Computed values

Task: estimate the MACE-MPA-0 (machine-learned potential) result for HfNb3O8 (Immm).
Answer: volume 12 Å³/atom

Task: estimate the r2SCAN meta-GGA result for Cs2InCuO2 (C2/m).
Answer: volume 31 Å³/atom

Task: estimate the r2SCAN meta-GGA result for Hf4Sn2SiGeO16 (P-4m2, No. 115).
Answer: lattice constant a 6.689 Å, lattice constant c 6.460 Å, density 7.516 g/cm³, mean distance to the nearest neighbour 1.857 Å, shortest distance from Ge to its first shell of neighbours 1.757 Å and longest distance from Ge to its first shell of neighbours 1.757 Å

Q: What does MACE-MPA-0+D3(BJ) (machine-learned potential) give for WMo3S5Se3 (Cm, No. 8) (biaxial ε_∥ = +1.6%, (100) plane)?
A: The energy relative to the unstrained cell is 8.053 meV/atom and the mean in-plane stress, positive in tension is 4.151 GPa.

Task: estimate the DFT-LDA result for GeSc2TiO6 (R3, No. 146).
Answer: calculated smallest direct gap 1.734 eV

Task: estimate the DFT (PBE) result for Li3As2SbO6 (C2/m, No. 12) (same cell size and shape as Li3V2SbO6).
Answer: calculated band gap 0.8 eV

Q: What does DFT (PBEsol) give for Pb2ZrNbO6 (R3m) (remark: doubtful: it includes the strain energy of another functional's geometry)?
A: The formation energy is -2.3 eV/atom.

Q: What does r2SCAN meta-GGA give for SrPd2As2 (I4/mmm, No. 139) (biaxial ε_∥ = +3%, (001) plane)?
A: The lattice constant a is 4.527 Å, the lattice constant c is 10.02 Å, the density is 7.284 g/cm³, the mean distance to the nearest neighbour is 2.726 Å, the shortest distance from As to its first shell of neighbours is 2.553 Å and the longest distance from As to its first shell of neighbours is 2.575 Å.
Experiment gives unstrained SrPd2As2 (ThCr2Si2-type, collapsed tetragonal, I4/mmm) a = 4.376, c = 10.167 Å (powder XRD).

Q: What does AM05 give for PtLiSi (F-43m, No. 216) (biaxial ε_∥ = +3%, (001) plane)?
A: The volume is 16 Å³/atom.

Task: estimate the PET-OMAD-S (machine-learned potential) result for NaLiNb2O6 (R3, No. 146) (biaxial ε_∥ = +1%, (10-10) plane).
Answer: volume 12 Å³/atom

Q: What does DFT (PBEsol) give for Au2In3Sn (R-3m, No. 166) (R-3m ordered phase, 25% dissimilar pairs)?
A: The volume is 24 Å³/atom.

Task: estimate the PBE+D3(BJ) result for TiMoSe2Te2 (P-6m2, No. 187) (biaxial ε_∥ = +0.8%, (0001) plane).
Answer: calculated band gap 0.0 eV